Computed values

BaY$_2$Zr in P$\bar{6}$m2, +0.5% [1$\bar{1}$00] uniaxial strain / PET-MAD-S 1.6 (machine-learned potential) / V/N: 34.1 Å3/atom
ordered Ta$_{0.5}$Nb$_{0.5}$C in P$\bar{3}$m1 / DFT (PBE) / lowest zone-center optical phonon frequency (negative if imaginary): 81.89 cm^-1
hcp hafnium metal in P6$_3$/mmc / r2SCAN meta-GGA (remark: without LO-TO splitting) / maximum zone-center phonon frequency (no LO-TO splitting): 93 cm^-1
MgCd2Zn2S5 in R3m / DFT (PBE) / elastic stiffness coefficient c$_{13}$: 38.26 GPa / elastic stiffness coefficient c$_{33}$: 108.5 GPa / elastic stiffness coefficient c$_{44}$: 18.64 GPa / Voigt-Reuss-Hill Poisson ratio ν$_{VRH}$: 0.333 / speed of sound (longitudinal, polycrystalline): 4.742 km s⁻¹ / isotropic aggregate V$_S$: 2.375 km s⁻¹
yttrium hexaboride in Pm$\bar{3}$m / DFT (PBEsol) (remark: without LO-TO splitting) / maximum zone-center phonon frequency (no LO-TO splitting): 1370 cm^-1
InGa$_2$N$_3$ in Cmc2$_1$ / PBE0@PBE / calculated lowest direct band-gap energy E$_{dir}$: 2.796 eV
K$_4$CdP$_2$ in R$\bar{3}$m / r2SCAN meta-GGA / calculated electronic band gap: 1.17 eV
lithium metatantalate in R$\bar{3}$c / WC / calculated electronic band gap: 3.17 eV [experiment: LiTaO3 (R3c): band gap 4.7 eV]
TiTa in R$\bar{3}$m / DFT (PBEsol) / density ρ: 10.90 g/cm^3 / mean NN distance: 2.907 Å / lattice parameter a: 2.913 Å / lattice parameter c: 14.23 Å / shortest interatomic distance involving Ti: 2.907 Å
Pb$_3$HfNb$_2$O$_9$ in Cmmm, (001) in-plane biaxial strain of +2.4% / LAK / calculated electronic band gap: 0.00 eV
RuCo4Si10 in C2/m / PET-OMat-S (machine-learned potential) / V/N: 13.2 Å3/atom
CdCu$_2$O$_3$ in P3m1 / DFT (PBEsol) / lattice parameter a: 3.269 Å / lattice parameter c: 16.29 Å / density ρ: 6.334 g/cm^3 / mean NN distance: 1.987 Å / shortest O nearest-neighbour distance: 1.908 Å / maximum distance from O to its first-shell neighbors: 2.191 Å
zinc germanium dinitride in P3m1, with the lattice vectors of ZnSiN$_2$ / HSEsol / calculated lowest direct band-gap energy E$_{dir}$: 1.055 eV [experiment: unstrained ZnGeN2 (Pna21): band gap 3.2 eV (powder, diffuse reflectance at room temperature)]
strontium aluminum tantalate in P4/mmm, (001) in-plane biaxial strain of -2% / DFT (PBEsol) / lattice parameter a: 3.846 Å / lattice parameter c: 7.912 Å / density ρ: 6.800 g/cm^3 / mean NN distance: 2.063 Å / shortest Ta nearest-neighbour distance: 1.923 Å / maximum distance from Ta to its first-shell neighbors: 1.977 Å
WReSe$_4$ in P$\bar{6}$m2 / PBE+D3(BJ) / V/N: 19.7 Å3/atom
ordered ZnSe$_{0.5}$Te$_{0.5}$ in P$\bar{4}$m2 / DFT-LDA / calculated electronic band gap: 0.62 eV [experiment: ZnSe0.5Te0.5 (alloy, F-43m): band gap 2.3 eV]